Simulation summary

1. Sc6GaC2Bi [P4/mmm]: DFT-PBEsol formation energy per atom -0.7 eV/atom
2. In4Al3GaO12 [R3]: DFT-PBE formation energy per atom -2.1 eV/atom
3. LiInV2O6 [P4/mmm]: DFT-PBEsol formation energy per atom -2.0 eV/atom
4. hexagonal NiBN2 [P-6m2, hexagonal]: DFT (LDA) formation energy per atom 0.1 eV/atom
5. orthorhombic SnSi3CGe3 [Amm2, orthorhombic]: PET-OMat-S (machine-learned potential) formation energy per atom 0.4 eV/atom
6. rhombohedral Ga5PAs2Sb2 [R3m, rhombohedral]: DFT (LDA) formation energy per atom -0.2 eV/atom
7. hexagonal W3TaS4Se4 [P-6m2, hexagonal]: PBE+D3(BJ) formation energy per atom -0.8 eV/atom
8. trigonal ordered Ga0.75Al0.25P [P3m1, trigonal]: DFT-PBEsol formation energy per atom -0.4 eV/atom
9. WMoO6 [P4mm]: vdW-DF2 formation energy per atom -2.3 eV/atom
10. hexagonal ordered TiTe0.25S0.75 [P-6m2, hexagonal]: SevenNet-0 (machine-learned potential) formation energy per atom -1.2 eV/atom
11. tetragonal In2CuSn [P4/mmm, tetragonal]: DFT-PBE formation energy per atom 0.1 eV/atom
12. CoCu5Sn6 [P-3m1]: DFT-PBEsol (remark: doubtful: it includes the strain energy of another functional's geometry) formation energy per atom 0.0 eV/atom
13. Hf2TiRuN4 [Pmmm]: DFT (LDA) (remark: doubtful: it includes the strain energy of another functional's geometry) formation energy per atom -1.5 eV/atom
14. Au2AlBC2 [P-6m2]: DFT-PBE (remark: doubtful: it includes the strain energy of another functional's geometry) formation energy per atom 0.8 eV/atom
15. rhombohedral NaMoO3 [R-3c, rhombohedral], started as R3c: DFT-PBEsol formation energy per atom -2.1 eV/atom
16. tetragonal PrMn4In8 [I4/mmm, tetragonal]: DFT-PBE formation energy per atom 0.0 eV/atom
17. CdPbSTe [R3m]: SCAN (remark: doubtful: it includes the strain energy of another functional's geometry) formation energy per atom -0.4 eV/atom
18. monoclinic silicon disulfide [P2_1/c, monoclinic]: PBE+D3(BJ) formation energy per atom -0.7 eV/atom; vs observed: SiS2 (Ibam): formation enthalpy = -250 kJ/mol (298 K, thermochemical tables)
19. rhombohedral ordered In0.4Al0.6P [R3m, rhombohedral]: PET-OMat-S (machine-learned potential) formation energy per atom -0.4 eV/atom
20. tetragonal ThBiSe [P4/nmm, tetragonal]: DFT (r2SCAN) formation energy per atom -1.3 eV/atom
21. trigonal Zn6O4SeS [P-3m1, trigonal]: RPBE (remark: doubtful: it includes the strain energy of another functional's geometry) formation energy per atom -0.7 eV/atom
22. rhombohedral MgSnO2 [R-3m, rhombohedral]: DFT-PBEsol formation energy per atom -1.7 eV/atom
23. rhombohedral germanium telluride: DFT-PBE formation energy per atom -0.1 eV/atom; vs observed: formation enthalpy = -7.8 kcal/mol, or -0.169 eV/atom (298 K)
24. cubic ordered InSb0.25As0.75 [P-43m, cubic]: PET-OMAD-S (machine-learned potential) formation energy per atom -0.2 eV/atom
25. monoclinic ordered ZnS0.25Se0.75 [Cm, monoclinic]: DFT-PBEsol formation energy per atom -0.7 eV/atom
26. tetragonal Fe8Pt4Sn4Si [I4/m, tetragonal]: DFT-PBE formation energy per atom -0.1 eV/atom
27. Al4AsN3 [Cm]: LAK (remark: doubtful: it includes the strain energy of another functional's geometry) formation energy per atom -0.9 eV/atom
28. trigonal Sn4S3Se4Te [P3m1, trigonal]: r2SCAN+D3(BJ) formation energy per atom -0.2 eV/atom
29. trigonal GaAlNP [P3m1, trigonal]: DFT-PBEsol formation energy per atom -0.4 eV/atom
30. tetragonal Y2AuO4 [I4/mmm, tetragonal]: DFT-PBEsol formation energy per atom -2.5 eV/atom
31. ZrSiO4 [Cmmm]: MACE-MPA-0+D3(BJ) (machine-learned potential) formation energy per atom -3.1 eV/atom; vs observed: ZrSiO4 (phase not stated): formation enthalpy = -2023.8 kJ/mol (298 K)
32. C49 HfSi2 [Cmcm]: DFT (r2SCAN) formation energy per atom -0.6 eV/atom